When GeBi2Sb2Te7 (space group P3m1) is calculated with GLLB-SC, the hole conductivity effective mass (directional harmonic mean) is 0.075 m0.

When wurtzite GaAs (space group P63mc) (-1.5% uniaxial strain along [11-20]) is calculated with r2SCAN meta-GGA, the volume is 22.7 Å^3/atom. Measurements on unstrained GaAs (F-43m) find a volume of 22.59 Å³/atom (diffraction).

We ran DFT (PBEsol) on γ-lithium aluminium oxide (+1.6% biaxial (001) strain at constant perpendicular cell length) (remark: without LO-TO splitting) and found that its maximum zone-center phonon frequency (no LO-TO splitting) is 812 1/cm.

We ran rSCAN on β-copper tetraiodomercurate and found that its calculated lowest direct band-gap energy E_dir is 0.926 eV. Measurements on Cu2HgI4 (I-42m) find a band gap of 1.96 eV (film, optical measurement).

We ran PBE+U on the calcium manganese platinum oxide Ca3MnPtO6 (space group R-3c) and found that its E_f is -2.50 eV atom⁻¹.

We ran DFT (PBEsol) on CsMnI3 (cesium manganese triiodide) (space group P63/mmc) and found that its volume is 36.4 Å^3/atom. When CsMnI3 (P63/mmc) is measured, the volume is 40.42 Å³/atom (diffraction).

We ran HSE06+D3(BJ) on In2GaP2As (space group P3m1) and found that its calculated lowest direct band-gap energy E_dir is 1.248 eV.

When CrMoO6 (space group Pm) (on the lattice of WMoO6) is calculated with rVV10 (remark: doubtful), the mean distance to the closest neighbouring atom is 1.739 Å and the average Cr-site bond length (5 nearest neighbors) is 1.879 Å.

When H (hydrogen) (space group Cmmm) is calculated with rev-vdW-DF2 (remark: doubtful), the unit cell dimension a is 3.415 Å, the b-axis lattice constant is 5.295 Å and the cell length c is 3.110 Å.

We ran DFT (PBEsol) on Au2PdPbO4 (space group I-4m2) and found that its volume is 13.9 Å^3/atom.

When TiW2CN2 (space group P-6m2) is calculated with DFT (PBEsol), the volume is 10.0 Å^3/atom.

We ran DFT (PBEsol) on SnSi5C6 (space group R3) and found that its volume is 11.2 Å^3/atom.